- AgZnGaS3 (space group C2221), temperature: 300: Boltzmann equation in r²SCAN mean lattice thermal conductivity at 300 K by the Boltzmann equation in r2SCAN 2.50 W/(m K), lattice thermal conductivity in its worst direction at 300 K by the Boltzmann equation in r2SCAN 2.15 W/(m K), ratio of the best direction's lattice thermal conductivity to the worst's at 300 K by the Boltzmann equation in r2SCAN 1.26, mean width of the phonons, as a share of their frequency, at 300 K by the Boltzmann equation in r2SCAN 2.11 %, share of the lattice thermal conductivity that is tunnelling between modes at 300 K by the Boltzmann equation in r2SCAN 5.73 %
- CaLa2Se4 (space group Fd-3m), temperature: 300, grain: 50: Boltzmann equation in r²SCAN+rVV10 mean lattice thermal conductivity at 300 K by the Boltzmann equation in r2SCAN 2.92 W/(m K), lattice thermal conductivity in its worst direction at 300 K by the Boltzmann equation in r2SCAN 2.92 W/(m K), ratio of the best direction's lattice thermal conductivity to the worst's at 300 K by the Boltzmann equation in r2SCAN 1.00, mean width of the phonons, as a share of their frequency, at 300 K by the Boltzmann equation in r2SCAN 1.40 %, share of the lattice thermal conductivity that is tunnelling between modes at 300 K by the Boltzmann equation in r2SCAN 8.06 %, mean lattice thermal conductivity in r2SCAN with dispersion forces at 300 K in grains of 50 nm 1.6 W/(m K)
- XA-type Fe$_2$CoSi, temperature: 300: Boltzmann equation in r²SCAN (remark: without scattering by electrons or spins; metallic, and in good metals electrons carry most of the heat; the lattice part leaves out scattering by electrons, so may be too high) mean lattice thermal conductivity at 300 K by the Boltzmann equation in r2SCAN 31.61 W/(m K), lattice thermal conductivity in its worst direction at 300 K by the Boltzmann equation in r2SCAN 31.61 W/(m K), ratio of the best direction's lattice thermal conductivity to the worst's at 300 K by the Boltzmann equation in r2SCAN 1.00
- rhombohedral GeSiTe$_3$ (space group R-3), temperature: 300: Boltzmann equation in r²SCAN+rVV10 (remark: relaxed again to a c axis 10% shorter than its try's) mean lattice thermal conductivity at 300 K by the Boltzmann equation in r2SCAN 0.86 W/(m K), lattice thermal conductivity in r2SCAN at 300 K in the worst direction 0.44 W/(m K), ratio of the lattice thermal conductivity in r2SCAN at 300 K in the best direction to that in the worst 2.41, mean width of the phonons, as a share of their frequency, in r2SCAN at 300 K 2.0 %, share of the lattice thermal conductivity that is tunnelling between modes at 300 K by the Boltzmann equation in r2SCAN 8.00 %
- orthorhombic ZnAl$_2$GeN$_4$ (space group Pmn2$_1$), temperature: 300: Boltzmann equation in r²SCAN mean lattice thermal conductivity at 300 K by the Boltzmann equation in r2SCAN 71.15 W/(m K), lattice thermal conductivity in r2SCAN at 300 K in the worst direction 64.16 W/(m K), ratio of the best direction's lattice thermal conductivity to the worst's at 300 K by the Boltzmann equation in r2SCAN 1.17, mean width of the phonons, as a share of their frequency, at 300 K by the Boltzmann equation in r2SCAN 0.44 %, share of the lattice thermal conductivity that is tunnelling between modes at 300 K by the Boltzmann equation in r2SCAN 0.23 %
- cubic HgCd$_3$Te$_4$ (space group P-43m), temperature: 300: Boltzmann equation in r²SCAN mean lattice thermal conductivity at 300 K by the Boltzmann equation in r2SCAN 1.46 W/(m K), lattice thermal conductivity in its worst direction at 300 K by the Boltzmann equation in r2SCAN 1.46 W/(m K), ratio of the best direction's lattice thermal conductivity to the worst's at 300 K by the Boltzmann equation in r2SCAN 1.00, mean width of the phonons, as a share of their frequency, in r2SCAN at 300 K 4.1 %, share of the lattice thermal conductivity that is tunnelling between modes in r2SCAN at 300 K 6.38 %
- Rb2InGe4As7 (space group P21/m), temperature: 300: Boltzmann equation in r²SCAN+rVV10 mean lattice thermal conductivity at 300 K by the Boltzmann equation in r2SCAN 1.95 W/(m K), lattice thermal conductivity in r2SCAN with dispersion forces at 300 K in the worst direction 0.40 W/(m K), ratio of the lattice thermal conductivity in r2SCAN with dispersion forces at 300 K in the best direction to that in the worst 11.16, mean width of the phonons, as a share of their frequency, in r2SCAN with dispersion forces at 300 K 1.1 %, share of the lattice thermal conductivity that is tunnelling between modes at 300 K by the Boltzmann equation in r2SCAN 6.00 %
- cubic Ca$_6$Sn$_2$NF (space group Fm-3m), temperature: 300, grain: 20: Boltzmann equation in r²SCAN mean lattice thermal conductivity at 300 K by the Boltzmann equation in r2SCAN 3.48 W/(m K), lattice thermal conductivity in its worst direction at 300 K by the Boltzmann equation in r2SCAN 3.48 W/(m K), ratio of the best direction's lattice thermal conductivity to the worst's at 300 K by the Boltzmann equation in r2SCAN 1.00, mean width of the phonons, as a share of their frequency, at 300 K by the Boltzmann equation in r2SCAN 2.47 %, share of the lattice thermal conductivity that is tunnelling between modes at 300 K by the Boltzmann equation in r2SCAN 8.43 %, mean lattice thermal conductivity in grains of 20 nm at 300 K by the Boltzmann equation in r2SCAN 1.96 W/(m K)
- Cu2MgSiSe2S2 (space group Pmn21), temperature: 300: Boltzmann equation in r²SCAN mean lattice thermal conductivity at 300 K by the Boltzmann equation in r2SCAN 4.00 W/(m K), lattice thermal conductivity in its worst direction at 300 K by the Boltzmann equation in r2SCAN 3.26 W/(m K), ratio of the best direction's lattice thermal conductivity to the worst's at 300 K by the Boltzmann equation in r2SCAN 1.45, mean width of the phonons, as a share of their frequency, at 300 K by the Boltzmann equation in r2SCAN 2.75 %, share of the lattice thermal conductivity that is tunnelling between modes at 300 K by the Boltzmann equation in r2SCAN 4.01 %
- CaNb2O4 (space group Pbcm), temperature: 300: Boltzmann equation in r²SCAN mean lattice thermal conductivity at 300 K by the Boltzmann equation in r2SCAN 16.87 W/(m K), lattice thermal conductivity in r2SCAN at 300 K in the worst direction 4.96 W/(m K), ratio of the best direction's lattice thermal conductivity to the worst's at 300 K by the Boltzmann equation in r2SCAN 4.78, mean width of the phonons, as a share of their frequency, at 300 K by the Boltzmann equation in r2SCAN 0.63 %, share of the lattice thermal conductivity that is tunnelling between modes at 300 K by the Boltzmann equation in r2SCAN 2.25 %
- 2H-tungsten diselenide, temperature: 300: Boltzmann equation in r²SCAN+rVV10 mean lattice thermal conductivity at 300 K by the Boltzmann equation in r2SCAN 39.32 W/(m K), lattice thermal conductivity in its worst direction at 300 K by the Boltzmann equation in r2SCAN 2.73 W/(m K), ratio of the best direction's lattice thermal conductivity to the worst's at 300 K by the Boltzmann equation in r2SCAN 21.08, mean width of the phonons, as a share of their frequency, at 300 K by the Boltzmann equation in r2SCAN 0.21 %, share of the lattice thermal conductivity that is tunnelling between modes at 300 K by the Boltzmann equation in r2SCAN 0.08 %; vs measured: thermal conductivity 2.45 W/(m K) (along c, 295 K, time-domain thermoreflectance)
- tetragonal Ag$_2$CdSnTe$_4$ (space group I-4), temperature: 300: Boltzmann equation in r²SCAN+rVV10 mean lattice thermal conductivity at 300 K by the Boltzmann equation in r2SCAN 1.08 W/(m K), lattice thermal conductivity in its worst direction at 300 K by the Boltzmann equation in r2SCAN 1.07 W/(m K), ratio of the best direction's lattice thermal conductivity to the worst's at 300 K by the Boltzmann equation in r2SCAN 1.04, mean width of the phonons, as a share of their frequency, at 300 K by the Boltzmann equation in r2SCAN 5.50 %, share of the lattice thermal conductivity that is tunnelling between modes at 300 K by the Boltzmann equation in r2SCAN 9.00 %
- cubic La$_3$ScO$_6$ (space group Ia-3), temperature: 300, grain: 20: Boltzmann equation in r²SCAN mean lattice thermal conductivity at 300 K by the Boltzmann equation in r2SCAN 2.62 W/(m K), lattice thermal conductivity in its worst direction at 300 K by the Boltzmann equation in r2SCAN 2.62 W/(m K), ratio of the best direction's lattice thermal conductivity to the worst's at 300 K by the Boltzmann equation in r2SCAN 1.00, mean width of the phonons, as a share of their frequency, at 300 K by the Boltzmann equation in r2SCAN 4.75 %, share of the lattice thermal conductivity that is tunnelling between modes at 300 K by the Boltzmann equation in r2SCAN 22.27 %, mean lattice thermal conductivity in r2SCAN at 300 K in grains of 20 nm 1.45 W/(m K)
- L21 Co$_2$VAl, temperature: 300: Boltzmann equation in r²SCAN (remark: without scattering by electrons or spins; metallic, and in good metals electrons carry most of the heat; the lattice part leaves out scattering by electrons, so may be too high) mean lattice thermal conductivity at 300 K by the Boltzmann equation in r2SCAN 40.53 W/(m K), lattice thermal conductivity in its worst direction at 300 K by the Boltzmann equation in r2SCAN 40.53 W/(m K), ratio of the best direction's lattice thermal conductivity to the worst's at 300 K by the Boltzmann equation in r2SCAN 1.00
- tetragonal MgHgTe$_2$ (space group I-42d), temperature: 300: Boltzmann equation in r²SCAN+rVV10 mean lattice thermal conductivity at 300 K by the Boltzmann equation in r2SCAN 0.71 W/(m K), lattice thermal conductivity in its worst direction at 300 K by the Boltzmann equation in r2SCAN 0.71 W/(m K), ratio of the best direction's lattice thermal conductivity to the worst's at 300 K by the Boltzmann equation in r2SCAN 1.02, mean width of the phonons, as a share of their frequency, at 300 K by the Boltzmann equation in r2SCAN 4.92 %, share of the lattice thermal conductivity that is tunnelling between modes at 300 K by the Boltzmann equation in r2SCAN 11.88 %
- InAsSe (space group C2/m), temperature: 300, grain: 20: Boltzmann equation in r²SCAN+rVV10 mean lattice thermal conductivity at 300 K by the Boltzmann equation in r2SCAN 4.36 W/(m K), lattice thermal conductivity in its worst direction at 300 K by the Boltzmann equation in r2SCAN 1.08 W/(m K), ratio of the best direction's lattice thermal conductivity to the worst's at 300 K by the Boltzmann equation in r2SCAN 7.60, mean width of the phonons, as a share of their frequency, at 300 K by the Boltzmann equation in r2SCAN 1.28 %, share of the lattice thermal conductivity that is tunnelling between modes at 300 K by the Boltzmann equation in r2SCAN 1.20 %, mean lattice thermal conductivity in r2SCAN with dispersion forces at 300 K in grains of 20 nm 1.729 W/(m K)
- NaSbI4 (space group P2/c), temperature: 300: Boltzmann equation in r²SCAN+rVV10 mean lattice thermal conductivity at 300 K by the Boltzmann equation in r2SCAN 0.60 W/(m K), lattice thermal conductivity in its worst direction at 300 K by the Boltzmann equation in r2SCAN 0.35 W/(m K), ratio of the best direction's lattice thermal conductivity to the worst's at 300 K by the Boltzmann equation in r2SCAN 2.42, mean width of the phonons, as a share of their frequency, at 300 K by the Boltzmann equation in r2SCAN 4.71 %, share of the lattice thermal conductivity that is tunnelling between modes at 300 K by the Boltzmann equation in r2SCAN 16.64 %
- In3AlP4 (space group I-42m), temperature: 300: Boltzmann equation in r²SCAN+rVV10 mean lattice thermal conductivity at 300 K by the Boltzmann equation in r2SCAN 35.17 W/(m K), lattice thermal conductivity in its worst direction at 300 K by the Boltzmann equation in r2SCAN 33.11 W/(m K), ratio of the best direction's lattice thermal conductivity to the worst's at 300 K by the Boltzmann equation in r2SCAN 1.09, mean width of the phonons, as a share of their frequency, at 300 K by the Boltzmann equation in r2SCAN 0.54 %, share of the lattice thermal conductivity that is tunnelling between modes at 300 K by the Boltzmann equation in r2SCAN 0.15 %
- tetragonal Cd$_2$SnGeP$_4$ (space group I-4), temperature: 300, grain: 1: Boltzmann equation in r²SCAN+rVV10 mean lattice thermal conductivity at 300 K by the Boltzmann equation in r2SCAN 13.34 W/(m K), lattice thermal conductivity in its worst direction at 300 K by the Boltzmann equation in r2SCAN 12.45 W/(m K), ratio of the best direction's lattice thermal conductivity to the worst's at 300 K by the Boltzmann equation in r2SCAN 1.11, mean width of the phonons, as a share of their frequency, at 300 K by the Boltzmann equation in r2SCAN 0.56 %, share of the lattice thermal conductivity that is tunnelling between modes at 300 K by the Boltzmann equation in r2SCAN 0.40 %, mean lattice thermal conductivity in grains of 1 nm at 300 K by the Boltzmann equation in r2SCAN 0.393 W/(m K)
- trigonal PbTi$_2$O$_6$ (space group P-31m), temperature: 300: Boltzmann equation in r²SCAN mean lattice thermal conductivity at 300 K by the Boltzmann equation in r2SCAN 6.96 W/(m K), lattice thermal conductivity in r2SCAN at 300 K in the worst direction 6.55 W/(m K), ratio of the lattice thermal conductivity in r2SCAN at 300 K in the best direction to that in the worst 1.09, mean width of the phonons, as a share of their frequency, in r2SCAN at 300 K 4.4 %, share of the lattice thermal conductivity that is tunnelling between modes at 300 K by the Boltzmann equation in r2SCAN 7.94 %
- rhombohedral GaAlAsP (space group R3m), temperature: 300: Boltzmann equation in r²SCAN mean lattice thermal conductivity at 300 K by the Boltzmann equation in r2SCAN 47.40 W/(m K), lattice thermal conductivity in its worst direction at 300 K by the Boltzmann equation in r2SCAN 38.83 W/(m K), ratio of the best direction's lattice thermal conductivity to the worst's at 300 K by the Boltzmann equation in r2SCAN 1.33, mean width of the phonons, as a share of their frequency, at 300 K by the Boltzmann equation in r2SCAN 0.37 %, share of the lattice thermal conductivity that is tunnelling between modes at 300 K by the Boltzmann equation in r2SCAN 0.20 %
- monoclinic Gd$_2$Cu$_2$As$_3$O (space group P2$_1$/m), temperature: 300: Boltzmann equation in r²SCAN (remark: without scattering by electrons or spins; metallic, and in good metals electrons carry most of the heat; the lattice part leaves out scattering by electrons, so may be too high) mean lattice thermal conductivity at 300 K by the Boltzmann equation in r2SCAN 3.79 W/(m K), lattice thermal conductivity in r2SCAN at 300 K in the worst direction 1.33 W/(m K), ratio of the best direction's lattice thermal conductivity to the worst's at 300 K by the Boltzmann equation in r2SCAN 3.86
- tetragonal TiGeO$_4$ (space group I4$_1$md), temperature: 300: Boltzmann equation in r²SCAN mean lattice thermal conductivity at 300 K by the Boltzmann equation in r2SCAN 7.55 W/(m K), lattice thermal conductivity in r2SCAN at 300 K in the worst direction 7.00 W/(m K), ratio of the best direction's lattice thermal conductivity to the worst's at 300 K by the Boltzmann equation in r2SCAN 1.11, mean width of the phonons, as a share of their frequency, at 300 K by the Boltzmann equation in r2SCAN 3.98 %, share of the lattice thermal conductivity that is tunnelling between modes at 300 K by the Boltzmann equation in r2SCAN 13.27 %
- monoclinic ZrSnO$_4$ (space group P2/c), temperature: 300: Boltzmann equation in r²SCAN mean lattice thermal conductivity at 300 K by the Boltzmann equation in r2SCAN 12.58 W/(m K), lattice thermal conductivity in its worst direction at 300 K by the Boltzmann equation in r2SCAN 10.33 W/(m K), ratio of the best direction's lattice thermal conductivity to the worst's at 300 K by the Boltzmann equation in r2SCAN 1.40, mean width of the phonons, as a share of their frequency, in r2SCAN at 300 K 1.3 %, share of the lattice thermal conductivity that is tunnelling between modes at 300 K by the Boltzmann equation in r2SCAN 3.00 %